Formula  Symmetry  System  Functional  Result  experiment
Li2MgCdN2  R3m, no. 160  -  GGA-PBEsol  calculated density 4.388 g/cm^3; mean nearest-neighbour distance 2.170 Å; lattice parameter a 3.603 Å; c-axis length 18.04 Å; average of the 10 shortest interatomic distances from the Cd site 2.464 Å  -
Ba2Pd4Zn3Ga  P-4m2  -  r²SCAN  calculated density 7.600 g/cm^3; mean nearest-neighbour distance 2.738 Å; lattice parameter a 4.520 Å; mean radius of the first coordination shell around the palladium site 2.591 Å  -
LiLaNiSi  F-43m  -  r²SCAN  calculated density 5.661 g/cm^3; mean nearest-neighbour distance 2.809 Å; lattice parameter a 6.487 Å; average of the 8 shortest interatomic distances from the La site 2.809 Å  -
Cu2SnSiP4  I-4, no. 82  -  r²SCAN  calculated density 4.275 g/cm^3; mean nearest-neighbour distance 2.293 Å; lattice parameter a 5.378 Å; c-axis length 10.68 Å; average of the 4 shortest interatomic distances from the Cu site 2.265 Å  -
TaGe2  Pnma, no. 62  -  r²SCAN  calculated density 10.72 g/cm^3; mean nearest-neighbour distance 2.629 Å; lattice parameter a 6.476 Å; b lattice parameter 3.490 Å; c-axis length 8.941 Å; average of the 9 shortest interatomic distances from the Ta site 2.746 Å  TaGe2 (CrSi2 type, P6222): density 11.392 g/cm³ (X-ray density)
RhCo  R-3m  -  GGA-PBEsol  calculated density 11.00 g/cm^3; mean nearest-neighbour distance 2.567 Å; lattice parameter a 2.604 Å; c-axis length 12.48 Å; d_min(Rh–any atom) 2.567 Å  -
WCo3Si4  R3, no. 146  -  r²SCAN  calculated density 8.303 g/cm^3; mean nearest-neighbour distance 2.310 Å; lattice parameter a 6.398 Å; c-axis length 8.004 Å; average of the 13 shortest interatomic distances from the W site 2.635 Å  -
MoF6  P-31m, no. 162  -  r2SCAN+D3(BJ)  calculated density 3.659 g/cm^3; mean nearest-neighbour distance 1.836 Å; lattice parameter a 4.886 Å; c-axis length 4.609 Å; average of the 6 shortest interatomic distances from the Mo site 1.836 Å  MoF6 (orthorhombic, Pnma): density 3.27 g/cm³ (237 K)
TaTiVWS8  P2/m  -  r2SCAN+D3(BJ)  calculated density 5.366 g/cm^3; mean nearest-neighbour distance 2.409 Å; lattice parameter a 5.777 Å; b lattice parameter 3.324 Å; c-axis length 11.60 Å; β (conventional cell) 90.15 deg  -
BaZnO2  P4/nmm  -  r²SCAN  calculated density 6.436 g/cm^3; mean nearest-neighbour distance 2.171 Å; lattice parameter a 3.955 Å; c-axis length 7.743 Å; average of the 5 shortest interatomic distances from the Zn site 2.073 Å  -
Zn2TlAlCl4  Cm, no. 8  -  r²SCAN  calculated density 3.822 g/cm^3; mean nearest-neighbour distance 2.409 Å; lattice parameter a 5.537 Å; b lattice parameter 11.97 Å; c-axis length 6.622 Å; β (conventional cell) 93.77 deg  -
ScZr2NbC4  P-1, no. 2  -  r²SCAN  calculated density 6.155 g/cm^3; mean nearest-neighbour distance 2.289 Å; lattice parameter a 6.539 Å; b lattice parameter 6.542 Å; c-axis length 6.553 Å  -
MgTa2B6  P6/mmm, no. 191  -  r²SCAN  calculated density 9.159 g/cm^3; mean nearest-neighbour distance 1.988 Å; lattice parameter a 5.318 Å; c-axis length 3.339 Å; average of the 12 shortest interatomic distances from the Ta site 2.438 Å  -
Hf3Ta2WN6  P3m1, no. 156  -  r²SCAN  calculated density 14.73 g/cm^3; mean nearest-neighbour distance 2.198 Å; lattice parameter a 3.006 Å; c-axis length 16.79 Å; average of the 6 shortest interatomic distances from the W site 2.168 Å  -
NaGaAsH  P63mc  -  GGA-PBEsol  calculated density 3.799 g/cm^3; mean nearest-neighbour distance 2.059 Å; lattice parameter a 3.976 Å; c-axis length 10.77 Å; mean radius of the first coordination shell around the gallium site 1.680 Å  -
TaZrCoSi2  C2/m  -  r²SCAN  calculated density 8.654 g/cm^3; mean nearest-neighbour distance 2.414 Å; lattice parameter a 9.898 Å; b lattice parameter 3.709 Å; c-axis length 9.189 Å; β (conventional cell) 118.2 deg  -
La4AgZn2Al  C2/m, no. 12  C2/m ordering  GGA-PBEsol  calculated density 6.597 g/cm^3; mean nearest-neighbour distance 3.188 Å; lattice parameter a 9.110 Å; b lattice parameter 15.83 Å; c-axis length 9.105 Å; β (conventional cell) 109.1 deg  -
BiS2  C2/m, no. 12  -  HSE06+D3  calculated density 6.268 g/cm^3; mean nearest-neighbour distance 2.408 Å; lattice parameter a 15.76 Å; b lattice parameter 4.015 Å; c-axis length 11.51 Å; β (conventional cell) 127.4 deg  -
Sn2Cd3SeTe4  Cm, no. 8  -  r²SCAN  calculated density 5.335 g/cm^3; mean nearest-neighbour distance 2.809 Å; lattice parameter a 15.91 Å; b lattice parameter 4.516 Å; c-axis length 11.47 Å; β (conventional cell) 118.4 deg  -
Be2Zn3Se3Te2  R3m  -  r²SCAN  calculated density 5.159 g/cm^3; mean nearest-neighbour distance 2.376 Å; lattice parameter a 4.007 Å; c-axis length 49.05 Å; average of the 4 shortest interatomic distances from the Be site 2.376 Å  -
CdFe2O4  Imma  -  HSE  calculated density 5.870 g/cm^3; mean nearest-neighbour distance 1.963 Å; lattice parameter a 6.064 Å; b lattice parameter 6.156 Å; c-axis length 8.733 Å; average of the 6 shortest interatomic distances from the Cd site 2.248 Å  CdFe2O4 (spinel, Fd-3m): density 5.76 g/cm³ (X-ray density)
spinel In2CdS4  -  -  r²SCAN  calculated density 4.794 g/cm^3; mean nearest-neighbour distance 2.570 Å; lattice parameter a 10.92 Å; average of the 6 shortest interatomic distances from the In site 2.630 Å  density 4.85 g/cm³ (cadmoindite, given as specific gravity), a = 10.854 Å (powder X-ray diffraction)
YPdGa  P-62m, no. 189  -  r²SCAN  calculated density 7.492 g/cm^3; mean nearest-neighbour distance 2.770 Å; lattice parameter a 7.334 Å; c-axis length 3.783 Å; average of the 4 shortest interatomic distances from the Ga site 2.718 Å  -
Hf4MoSi3C8  P3m1, no. 156  -  GGA-PBEsol  calculated density 7.769 g/cm^3; mean nearest-neighbour distance 2.000 Å; lattice parameter a 3.297 Å; average of the 4 shortest interatomic distances from the Hf site 2.118 Å  -